DFT results

crystal	symmetry	case	method	result	measured
rhombohedral trinickel diselenide	-	-	r2SCAN meta-GGA	compression modulus 117 GPa	-
Au₄NaSr₂	P-1	-	r2SCAN meta-GGA	theoretical energy band gap 0.00 eV	-
monoclinic double perovskite NbO₆ScSr₂	-	-	DD-r2SCANH with spin-orbit coupling	DD-r²SCANH E_g(min. direct) − E_g(fundamental) 0.03 eV	-
N₂SnTi₃	P6₃/mmc	(20-23)-oriented surface	r2SCAN meta-GGA	surface formation energy 1.43 J m-2	-
orthorhombic barium digermanide	-	-	r2SCAN+rVV10	LTC in the direction of easiest heat flow at 300 K from the phonon Boltzmann equation at the r2SCAN level 1.31 W/(m·K)	-
zirconium molybdate (ZrMo₂O₈)	C2/m	-	r2SCAN+rVV10	magnetic moment per atom 0.00 Bohr magnetons per atom	-
Ca₃IrO₆	R-3	(01-12)-oriented surface	r2SCAN meta-GGA	surface formation energy 1.07 J m-2	-
ordered Ga₀.₇₅Al₀.₂₅N	Cm	-	B3LYP	theoretical minimum direct band gap 3.98 eV; bandgap calculated with spin–orbit coupling (SOC) 3.98 eV; crystal density 5.33 g/cm³; decomposition energy (negative if stable) 5 meV/atom	Ga0.75Al0.25N (alloy, P63mc): band gap 3.95 eV (film, 106 nm, 300 K, spectroscopic ellipsometry)
BiFeMnO₆Sr	R3	-	r2SCAN+U	magnetic moment per atom 0.80 Bohr magnetons per atom	-
ordered Mg₀.₂₅Hg₀.₂₅Zn₀.₅S	I-4	(102)-oriented surface	r2SCAN meta-GGA	surface formation energy 0.49 J m-2	-
LiO₃Sc₂	Cmmm	-	isotropic Eliashberg theory in r2SCAN	r2SCAN superconducting transition temperature from isotropic Eliashberg theory 1.9 K	-
Ag₄Ga	P2₁/m	-	r2SCAN meta-GGA	V/N 17.0 Å3/atom	-